Simulation summary

[r²SCAN] FeSeS [P2/m]: calculated band gap = 0.78 eV
[r²SCAN] PdNiF2(11-20) surface [R-3m], t_film = 5.7 Å (remark: doubtful: it includes the strain energy of another functional's geometry): surface energy = 0.73 J/m2
[PET-MAD-S 1.6 (machine-learned potential)] Bi2SSe2(010) surface [Pnma], t_film = 8.1 Å: surface energy = 0.29 J/m2
[r²SCAN+D3(BJ)] Hf2TiSe2Te4 [C2/m], two-dimensional structure, 2-layer: work function = 5.02 eV
[PBEsol] Mn2Co5Ni [I4/mmm], Li substituting for Mn, 1 in 8 (remark: doubtful: it relaxed to a cell whose proportions differ from the given one's by over 8%): substitution energy = 0.53 eV
[HSE06] BiInS3(001) surface [Pnma], t_film = 6.5 Å: calculated band gap = 2.74 eV; vs measured: BiInS3 (Pnma): band gap = 1.3 eV (film, 500 nm, optical absorption)
[PBEsol] SrCaAg4Ge2S8 [P222] (remark: doubtful: the gap is so narrow that the bands may be inverted): mean electron mass = 0.24 m_e
[AM05] RbNbS3 [Cmc21] (remark: doubtful: the cells may differ in a second way, such as a distortion that only some of them made, so their differences needn't come from the stated change): calculated band gap = 0.00 eV